PdRuZr2Sb2 (I-42d); DFT (r2SCAN); band-gap shift per unit pressure 7.7 meV/GPa; computed slope of E_g versus the natural logarithm of volume -1.08 eV; computed logarithmic volume derivative of the minimum direct bandgap -1.16 eV; modulus of hydrostatic compression 140 GPa
LaBN2 (P-1); DFT (r2SCAN); band-gap shift per unit pressure -12.6 meV/GPa; computed slope of E_g versus the natural logarithm of volume 1.50 eV; computed logarithmic volume derivative of the minimum direct bandgap -1.27 eV; modulus of hydrostatic compression 119 GPa
ZnV2O6 (Pbcn); DFT (r2SCAN); band-gap shift per unit pressure -1.5 meV/GPa; computed slope of E_g versus the natural logarithm of volume 0.24 eV; computed logarithmic volume derivative of the minimum direct bandgap 0.27 eV; modulus of hydrostatic compression 159 GPa; vs lab value: ZnV2O6 (monoclinic ambient phase, C2/m): bulk modulus 129 GPa (300 K, high-pressure synchrotron powder XRD)
FeCuPb2Sr2O6 (Pnc2); r²SCAN+U; band-gap shift per unit pressure -59.5 meV/GPa; computed slope of E_g versus the natural logarithm of volume 4.93 eV; d ln M/d ln V 0.14; modulus of hydrostatic compression 82.9 GPa
BaCaHfZrO6 (F-43m); DFT (r2SCAN); band-gap shift per unit pressure 13.9 meV/GPa; computed slope of E_g versus the natural logarithm of volume -2.36 eV; computed logarithmic volume derivative of the minimum direct bandgap -2.36 eV; modulus of hydrostatic compression 170 GPa
weberite-type La3TaO7 (Cmcm); DFT (r2SCAN); band-gap shift per unit pressure -2.6 meV/GPa; computed slope of E_g versus the natural logarithm of volume 0.38 eV; computed logarithmic volume derivative of the minimum direct bandgap 0.00 eV; modulus of hydrostatic compression 148 GPa
MnOSe (Pnma); r²SCAN+rVV10; band-gap shift per unit pressure -4.6 meV/GPa; computed slope of E_g versus the natural logarithm of volume 0.16 eV; computed logarithmic volume derivative of the minimum direct bandgap 0.13 eV; d ln M/d ln V 0.18; modulus of hydrostatic compression 35.2 GPa
La3GeS6 (Cmc2_1); r²SCAN+rVV10; band-gap shift per unit pressure -31.2 meV/GPa; computed slope of E_g versus the natural logarithm of volume 1.82 eV; computed logarithmic volume derivative of the minimum direct bandgap 0.71 eV; d ln M/d ln V 0.76; modulus of hydrostatic compression 58.4 GPa
CaMn2HfO6 (R3); r²SCAN+U; band-gap shift per unit pressure -29.3 meV/GPa; computed slope of E_g versus the natural logarithm of volume 4.11 eV; computed logarithmic volume derivative of the minimum direct bandgap 4.50 eV; d ln M/d ln V 0.14; modulus of hydrostatic compression 140 GPa
AlGeP (P3m1); DFT (r2SCAN); band-gap shift per unit pressure -25.2 meV/GPa; computed slope of E_g versus the natural logarithm of volume 2.09 eV; computed logarithmic volume derivative of the minimum direct bandgap -4.45 eV; modulus of hydrostatic compression 83.0 GPa
NiMnTeO6 (P42nm); r²SCAN+U; band-gap shift per unit pressure 14.6 meV/GPa; computed slope of E_g versus the natural logarithm of volume -2.99 eV; computed logarithmic volume derivative of the minimum direct bandgap -4.35 eV; d ln M/d ln V 0.32; modulus of hydrostatic compression 205 GPa
TaTi5O12 (C2/m); r²SCAN+U; band-gap shift per unit pressure -9.6 meV/GPa; computed slope of E_g versus the natural logarithm of volume 2.20 eV; d ln M/d ln V 0.39; modulus of hydrostatic compression 230 GPa
Sr3LaC2N4F5 (Cm); DFT (r2SCAN); band-gap shift per unit pressure 49.4 meV/GPa; computed slope of E_g versus the natural logarithm of volume -4.07 eV; computed logarithmic volume derivative of the minimum direct bandgap -5.31 eV; modulus of hydrostatic compression 82.4 GPa
TiS2 (R-3m); r²SCAN+rVV10; band-gap shift per unit pressure -79.1 meV/GPa; computed slope of E_g versus the natural logarithm of volume 1.98 eV; computed logarithmic volume derivative of the minimum direct bandgap 0.53 eV; modulus of hydrostatic compression 25.0 GPa; vs lab value: TiS2 (P-3m1): bulk modulus 45.9 GPa
VAlCa2O5 (Cm); r²SCAN+U; band-gap shift per unit pressure 0.8 meV/GPa; computed slope of E_g versus the natural logarithm of volume -0.12 eV; computed logarithmic volume derivative of the minimum direct bandgap 0.19 eV; d ln M/d ln V 0.16; modulus of hydrostatic compression 144 GPa
C14H24FeKN8 (I4/m); r²SCAN+rVV10; band-gap shift per unit pressure -13.7 meV/GPa; computed slope of E_g versus the natural logarithm of volume 0.27 eV; computed logarithmic volume derivative of the minimum direct bandgap 0.28 eV; modulus of hydrostatic compression 19.8 GPa
InCrBF6 (P1); r²SCAN+U; band-gap shift per unit pressure -151 meV/GPa; computed slope of E_g versus the natural logarithm of volume 2.00 eV; computed logarithmic volume derivative of the minimum direct bandgap 2.48 eV; d ln M/d ln V 0.01; modulus of hydrostatic compression 13.3 GPa
Sr3InB3O9 (R-3); DFT (r2SCAN); band-gap shift per unit pressure 72.9 meV/GPa; computed slope of E_g versus the natural logarithm of volume -6.41 eV; computed logarithmic volume derivative of the minimum direct bandgap -7.00 eV; modulus of hydrostatic compression 87.8 GPa
Y4Ba3O9 (R32); DFT (r2SCAN); band-gap shift per unit pressure 26.7 meV/GPa; computed slope of E_g versus the natural logarithm of volume -2.94 eV; computed logarithmic volume derivative of the minimum direct bandgap -2.94 eV; modulus of hydrostatic compression 110 GPa
MgInVS4 (Imma); DFT (r2SCAN); band-gap shift per unit pressure -24.3 meV/GPa; computed slope of E_g versus the natural logarithm of volume 1.87 eV; computed logarithmic volume derivative of the minimum direct bandgap 1.87 eV; d ln M/d ln V 0.26; modulus of hydrostatic compression 77.1 GPa
Bi3AsS3 (P2_1/m); r²SCAN+rVV10; band-gap shift per unit pressure -144 meV/GPa; computed slope of E_g versus the natural logarithm of volume 4.57 eV; computed logarithmic volume derivative of the minimum direct bandgap 4.13 eV; modulus of hydrostatic compression 31.8 GPa
C7H8N4S (P2_1); r²SCAN+rVV10; band-gap shift per unit pressure -144 meV/GPa; computed slope of E_g versus the natural logarithm of volume 1.61 eV; computed logarithmic volume derivative of the minimum direct bandgap 0.95 eV; modulus of hydrostatic compression 11.2 GPa
OsSc4Cl4 (C2/c); DFT (r2SCAN); band-gap shift per unit pressure -12.9 meV/GPa; computed slope of E_g versus the natural logarithm of volume 0.68 eV; computed logarithmic volume derivative of the minimum direct bandgap 0.83 eV; modulus of hydrostatic compression 52.9 GPa
CrSO4·3H2O (Cc); r²SCAN+U; band-gap shift per unit pressure -18.7 meV/GPa; computed slope of E_g versus the natural logarithm of volume 0.73 eV; computed logarithmic volume derivative of the minimum direct bandgap 0.61 eV; d ln M/d ln V 0.02; modulus of hydrostatic compression 39.4 GPa
TaY3O7 (P-1); DFT (r2SCAN); band-gap shift per unit pressure -4.6 meV/GPa; computed slope of E_g versus the natural logarithm of volume 0.75 eV; computed logarithmic volume derivative of the minimum direct bandgap 0.51 eV; modulus of hydrostatic compression 163 GPa
CsIO4 (Pnma); DFT (r2SCAN); band-gap shift per unit pressure -14.5 meV/GPa; computed slope of E_g versus the natural logarithm of volume 0.24 eV; computed logarithmic volume derivative of the minimum direct bandgap 0.23 eV; modulus of hydrostatic compression 16.4 GPa
SnCaN2 (I-42d); DFT (r2SCAN); band-gap shift per unit pressure 10.3 meV/GPa; computed slope of E_g versus the natural logarithm of volume -0.71 eV; computed logarithmic volume derivative of the minimum direct bandgap -0.71 eV; modulus of hydrostatic compression 69.4 GPa
CdS2O7 (P21/c); DFT (r2SCAN); band-gap shift per unit pressure 58.1 meV/GPa; computed slope of E_g versus the natural logarithm of volume -1.15 eV; computed logarithmic volume derivative of the minimum direct bandgap -1.67 eV; modulus of hydrostatic compression 19.8 GPa
Ag3FeC6N6 (P-31m); DFT (r2SCAN); band-gap shift per unit pressure -85.3 meV/GPa; computed slope of E_g versus the natural logarithm of volume 0.71 eV; computed logarithmic volume derivative of the minimum direct bandgap 1.49 eV; d ln M/d ln V -0.01; modulus of hydrostatic compression 8.3 GPa
Sr2FeF6 (P21/c); r²SCAN+U; band-gap shift per unit pressure -3.4 meV/GPa; computed slope of E_g versus the natural logarithm of volume 0.13 eV; computed logarithmic volume derivative of the minimum direct bandgap 0.14 eV; d ln M/d ln V -0.02; modulus of hydrostatic compression 39.1 GPa
K4V2O19S4 (P-1); DFT (r2SCAN); band-gap shift per unit pressure 12.0 meV/GPa; computed slope of E_g versus the natural logarithm of volume -0.27 eV; computed logarithmic volume derivative of the minimum direct bandgap -0.31 eV; modulus of hydrostatic compression 22.5 GPa
C2H6ONCl (P21/m); r²SCAN+rVV10; band-gap shift per unit pressure -23.4 meV/GPa; computed slope of E_g versus the natural logarithm of volume 0.33 eV; modulus of hydrostatic compression 14.1 GPa